orthorhombic VSe (space group Cmcm, no. 63), +3% [010] uniaxial strain by HSE06 → calculated band gap Eg 2.23 eV
tetragonal MnFeCoNi (space group I4̄m2, no. 119), pressure: 3 GPa by LDA → net magnetic moment μ 0.80 μ_B/atom; vs lab value: MnFeCoNi (fcc, Fm-3m) at ambient pressure: saturation moment per atom 0.19 μB (as-cast, not at 0 K)
orthorhombic Mn₂HgS₂Te (space group Imm2, no. 44) by HSE06 (remark: not the ground state) → net magnetic moment μ 1.67 μ_B/atom
hexagonal BaMgNH (space group P6₃mc, no. 186) by r2SCAN+D3(BJ) → V/N 17.6 Å³/atom
tetragonal NpTe₂ (space group P4/nmm, no. 129) by HSE06 → calculated band gap Eg 0.00 eV
monoclinic CuF₃ (space group C2/m, no. 12) by SOGGA11-X → net magnetic moment μ 0.50 μ_B/atom
Cs2KVCl6 (space group Fm-3m) by TM (remark: doubtful: the average over energy may be far from the value at the Fermi level itself, and can even change the other way) → DOS within ~0.2 eV of EF 0.777 states/eV per atom
SrScAg2Ga2 (space group P-3m1), +2.25% uniaxial strain along [0001], other dimensions held by r²SCAN → DOS within ~0.2 eV of EF 0.489 states/eV per atom, energy relative to the unstrained structure 3.197 meV per atom, tension-positive uniaxial stress 1.987 GPa
orthorhombic InAl₃N₂As₂ (space group Cmm2, no. 35) by PET-OMAD-S (machine-learned potential) (remark: doubtful: it relaxed to a cell whose proportions differ from the given one's by over 8%) → lowest zone-center optical phonon frequency (negative if imaginary) 103.0 1/cm
Y6Sb5S (space group C2/m) by r2SCAN-L (remark: doubtful: it includes the strain energy of another functional's geometry) → formation energy -1.45 eV/atom
tetragonal MoCo₂Cu (space group I4/mmm, no. 139) by PBEsol → formation energy 0.04 eV/atom
Pb4CdS5 (space group I4) by PET-OMAD-S (machine-learned potential) → isotropic shear modulus μ (Hill approximation) 21.72 GPa, Hill Young's modulus EH 57.17 GPa, single-crystal elastic constant C11 107.1 GPa, single-crystal elastic constant C12 41.97 GPa, single-crystal elastic constant C13 16.96 GPa, single-crystal elastic constant C33 103.3 GPa
orthorhombic CoNiInSb (space group Pmma, no. 51), +3% biaxial strain parallel to (100), zero out-of-plane strain by r²SCAN → net magnetic moment μ 0.29 μ_B/atom
orthorhombic C₆H₁₁AuCl₂S₃ (space group P2₁2₁2₁, no. 19), -1% [001] uniaxial strain by r2SCAN+D3(BJ) → V/N 12.0 Å³/atom; vs lab value: unstrained C6H11AuCl2S3 (P212121): volume 12.50 Å³/atom (173 K, diffraction)
orthorhombic Ti₃VCN (space group Amm2, no. 38) by r²SCAN (remark: doubtful: it includes the strain energy of another functional's geometry) → formation energy -1.07 eV/atom
monoclinic S₂As₂O₉ (space group P2₁/c, no. 14), pressure: 2 GPa by HSE12 → calculated band gap Eg 6.45 eV